DFT results

| compound | symmetry | system | theory | remark | result | expt. |
|---|---|---|---|---|---|---|
| O$_{2}$S | #1 | - | DFT-LDA | - | average volume per atom 13 Å^3/atom | O2S (Aea2): volume 18.45 Å³/atom (143 K, diffraction) |
| C$_{4}$Nb$_{3}$ScY | #8 | -1.2% equibiaxial strain in (001) | HSE06 hybrid DFT | - | calculated VBM–CBM gap 0.0 eV | - |
| CGe$_{3}$Si$_{6}$ | #44 | - | PET-OMAD-S (machine-learned potential) | - | average volume per atom 19 Å^3/atom | - |
| SZn | #156 | -2.4% equibiaxial strain in (11$\bar{2}$0) | MVS | - | calculated VBM–CBM gap 3.4 eV | unstrained SZn (β, zincblende, F-43m): band gap 3.84 eV |
| Co4AgCu | Amm2 | - | SOGGA | doubtful: it includes the strain energy of another functional's geometry | formation enthalpy 0.3 eV per atom | - |
| Cu$_{2}$FePt$_{3}$ | #123 | - | HSE06 hybrid DFT | - | formation enthalpy -0.3 eV per atom | - |
| AlB2-type TiB2 | P6/mmm | +3.6% uniaxial strain along [11-20] | BLYP | - | average volume per atom 9 Å^3/atom | unstrained TiB2 (P6/mmm): volume 8.59 Å³/atom (diffraction) |
| AlAsMgSe | #160 | - | r2SCAN meta-GGA | without LO-TO splitting | highest phonon wavenumber at q = 0 (without LO–TO splitting) 344 cm⁻¹ | - |
| C$_{6}$H$_{6}$Ga$_{2}$F$_{2}$O$_{4}$ | #2 | - | r²SCAN+D4 | doubtful | harmonic mean of the directional hole effective masses 1.911 m0 | - |
| Fe$_{4}$PdPt$_{3}$ | #12 | - | HSE06 hybrid DFT | - | calculated VBM–CBM gap 0.0 eV | - |
| AgInS$_{2}$ | #166 | pressurized to 4 GPa | vdW-DF2 | - | average volume per atom 21 Å^3/atom | AgInS2 (R-3m) at ambient pressure: volume 19.76 Å³/atom (diffraction) |
| Se$_{2}$Zr$_{3}$ | #139 | pressurized to 3 GPa | HSE06+D3(BJ) | - | calculated VBM–CBM gap 0.0 eV | - |
| In4Ga3P5As2 | R3m | - | r2SCAN meta-GGA | - | near-Fermi-level density of states (DOS, window half-width ≈ 0.4 eV) 0.412 states/eV per atom | - |
| Fe$_{5}$Pd$_{2}$Pt | #65 | - | PET-OMat-S (machine-learned potential) | - | bulk modulus B$_{0}$ 145 GPa | - |
| TiRhCuSn | F-43m | - | HSE06 hybrid DFT | - | average volume per atom 15 Å^3/atom | - |
| LaTi2B2 | I4/mmm | - | r2SCAN meta-GGA | - | near-Fermi-level density of states (DOS, window half-width ≈ 0.2 eV) 0.610 states/eV per atom | - |
| BaGe$_{2}$Se$_{4}$Sr | #10 | in the BaSrSn$_{2}$Se$_{4}$ lattice | DFT (PBEsol) | - | conduction-band effective mass 0.22 m0 | - |
| AlAs$_{3}$Ga$_{4}$Sb$_{2}$ | #44 | -0.75% equibiaxial strain in (100) | HSE06 hybrid DFT | - | cell length a 4.169 Å; b lattice parameter 4.121 Å; unit-cell parameter c 29.00 Å; calculated density 5.161 g cm⁻³; mean nearest-neighbour distance 2.515 Å; shortest center-to-vertex distance in the Sb coordination polyhedron 2.599 Å | - |
| ε-Bi2O3 | Pccn | - | DFT (PBEsol) | - | median optical excitation energy 5.657 eV | - |
| Hf$_{2}$N$_{2}$Zr | #160 | pressurized to 2.5 GPa | HSE06 hybrid DFT | - | calculated VBM–CBM gap 0.0 eV | - |
| MgBi2N | P63/mmc | - | SevenNet-0 (machine-learned potential) | - | elastic constant C$_{44}$ 14.26 GPa; Poisson's ratio (Hill) 0.361; longitudinal sound velocity v$_{l}$ (polycrystalline) 3.055 km/s; transverse elastic wave velocity in the polycrystal 1.426 km/s; Debye temperature Θ$_{D}$ from the average sound velocity 172.0 K | - |
| La2NiLiSi4 | Amm2 | - | PET-OMat-S (machine-learned potential) | - | formation enthalpy -0.7 eV per atom | - |
| Al$_{3}$O$_{2}$SY$_{9}$ | #164 | - | HSE06 hybrid DFT | - | calculated VBM–CBM gap 0.0 eV | - |
| zinc blende GeSi | - | - | DFT (PBEsol) | - | conduction-band effective mass 0.27 m0 | - |